| compound | symmetry | case | experiment | functional | remark | result |
|---|---|---|---|---|---|---|
| intermetallic CuCoNi2Al4 | Pmmm, #47 | - | - | GGA-PBEsol | - | ρ_calc 6.081 g/cc; average nearest-neighbor distance 2.473 Å; unit cell dimension a 2.859 Å; lattice parameter b 5.743 Å; lattice parameter c 5.783 Å; average nearest-neighbor distance at the 8-coordinate Cu site 2.521 Å |
| C14 TaCo2 | P63/mmc | no spin | TaCo2 (Fd-3m): volume 12.59 Å³/atom (diffraction) | GGA-PBE | - | average volume per atom 12.6 A^3/atom |
| InS | - | sheet, +4.5% uniaxial strain along a shortest lattice vector | - | GGA-PBE | - | ionisation energy 6.24 eV |
| intermetallic Ta2WMo2 | I4mm, #107 | under biaxial strain of +1.5% in the (001) plane, other dimensions fixed | - | WC | - | average DOS within approximately ±0.2 eV of the Fermi level 0.522 states/eV per atom |
| ZnO | P42/mnm | +1% uniaxial strain along [001] | unstrained ZnO (wurtzite, P63mc): static permittivity 9 | GGA-PBE | doubtful | low-frequency dielectric constant 10.4 |
| strontium zirconium arsenide (SrZrAs2) | R-3m, #166 | - | - | rev-vdW-DF2 | doubtful: it includes the strain energy of another functional's geometry | formation energy from the elements -1.19 eV/atom |
| GaInSSe | P-6m2, #187 | -1.5% biaxial strain parallel to (0001) | - | PET-OMAD-S+D3(BJ) (machine-learned potential) | - | average volume per atom 23.1 A^3/atom |
| LaTiRu2O6 | R3 | - | - | MACE-MPA-0 (machine-learned potential) | without LO-TO splitting | highest Γ-point phonon frequency 556 cm^-1 |
| CGe3Si2 | Imm2, #44 | at p = 15 GPa | - | GGA-PBEsol | - | average volume per atom 15.7 A^3/atom |
| BInNP | P3m1, #156 | using the GaBNP cell parameters | - | MACE-MPA-0 (machine-learned potential) | - | bulk modulus 149 GPa |
| vanadium niobium molybdenum oxide (V2NbMoO8) | Pm, #6 | - | - | r²SCAN | doubtful: it includes the strain energy of another functional's geometry | formation energy from the elements -2.54 eV/atom |
| ZnSe (zinc selenide) | P4/nmm, #129 | -1.5% biaxial strain parallel to (001) | unstrained ZnSe (zinc blende, F-43m): highest zone-centre phonon 205 cm⁻¹ (powder, 300 K, Raman scattering) | PBEsol+D3(BJ)-ATM | without LO-TO splitting | highest Γ-point phonon frequency 253 cm^-1 |
| AsGa2InP2 | I-4m2, #119 | - | - | HSE | - | calculated electronic band gap 1.40 eV |
| iron cobalt silicide (Fe3Co3Si2) | R3m, #160 | - | - | LDA | - | largest local magnetic moment (spin contribution) 2.859 μB |
| VLiI2F | P2/m | - | - | GGA-PBEsol | - | largest local magnetic moment (spin contribution) 2.011 μB |
| Cu2InAlSe4 | I-4 | +3% uniaxial strain along [100] | - | GGA-PBEsol | doubtful: the gap is so narrow that the bands may be inverted | directional harmonic mean hole mass ⟨1/mh*⟩⁻¹ 0.098 m0 |